formula	symmetry	system	method	result	lab value
Ba4LaIn2SnO10	P4/mmm	-	r2SCAN	formation energy -2.55 eV/atom	-
Y5ZrAl3Si6	Cmmm	-	r2SCAN	volume 19.7 Å³/atom	-
monoclinic MgIn14RuO24	C2	-	r2SCAN	density 6.84 g/cm³; energy above competing phases 35 meV/atom; cohesive energy 4.57 eV/atom	-
CuIn4Nb5O20	P-1	-	r2SCAN	density 6.10 g/cm³; energy above competing phases 38 meV/atom; cohesive energy 5.77 eV/atom	-
Zn2GeSiP4	I-4	(100) surface	r²SCAN+rVV10	surface energy 1.20 J/m2	-
DyCu31O48	R3	-	r²SCAN+U	formation energy -0.57 eV/atom	-
byströmite (magnesium antimonate)	-	-	HSE06	formation energy -1.78 eV/atom	formation enthalpy = -1743 kJ/mol, or -2.007 eV/atom (bystromite (tetragonal), powder, 298.15 K, high-temperature oxide melt solution calorimetry)
rhombohedral Tl2SnB6O12	R-3	-	r2SCAN	bulk modulus 45 GPa	-
cubic FeCoSb	F-43m	compare: mixture	RPBE	volume in RPBE 16.81 Å³ per atom; formation energy in RPBE -0.015 eV per atom; largest moment on an atom in RPBE 2.99 μB	-
rhombohedral Ca3CdZnAs2S2	R-3m	-	HSE06	computed band gap 1.52 eV	-
ScMnSi	Pnma	-	r2SCAN	formation energy -0.68 eV/atom	-
corundum-type Mg4Nb2O9	-	-	r²SCAN+rVV10	elongation of the equilibrium shape 1; flatness of the equilibrium shape 1.08; share of the equilibrium shape on its main form of face 31 %; mean surface energy of the equilibrium shape 1.50 J/m²; formation energy of a 5 nm particle -2.920 eV per atom; sphericity of the equilibrium shape 0.94	-